Simulation summary

At the HSEsol level, KSbSe<sub>2</sub> [C2/c] shows an average volume per atom of 32 Å^3/atom. In the lab, KSbSe2 (P-1) shows a volume of 30.48 Å³/atom (diffraction).
At the DFT-r2SCAN level, Fe<sub>4</sub>Co<sub>5</sub>Ga [R-3m] shows a largest local moment of 3.07 μ_B, a saturation magnetisation μ_0M_s of 2.03 T, an abs(P(E<sub>F</sub>)) of 79 % and an energy of the lowest non-ferromagnetic order relative to the ferromagnetic state of 61 meV per magnetic atom.
At the r²SCAN+rVV10 level, K<sub>4</sub>Ra<sub>2</sub>SnAs<sub>4</sub> [P6<sub>3</sub>cm] shows a net magnetization of 0.0 μB per atom.
At the DFT-HSE06 level, Ba<sub>5</sub>Re<sub>3</sub>O<sub>15</sub>Cl [P6<sub>3</sub>cm] shows a calculated energy band gap of 4.2 eV.
At the DFT-r2SCAN level, K<sub>2</sub>MgH<sub>4</sub> [I4/mmm] shows a shear modulus G of 19 GPa and a modulus of elasticity in tension of 45 GPa.
According to r²SCAN+U, Li3Ni2CoO6 [C2/m] has a density ρ of 4.83 g/cm³, a decomposition energy (negative if stable) of 39 meV/atom and an electronic density of states at the Fermi level N(E<sub>F</sub>) of 0.22 per eV per atom.
At the r²SCAN+U level, Ba<sub>2</sub>NiTcO<sub>6</sub> [Fm-3m] shows a net magnetization of 0.3 μB per atom.
According to DFT-r2SCAN, MgCr<sub>3</sub>HfN<sub>5</sub> [P2<sub>1</sub>/m] has an average volume per atom of 10 Å^3/atom.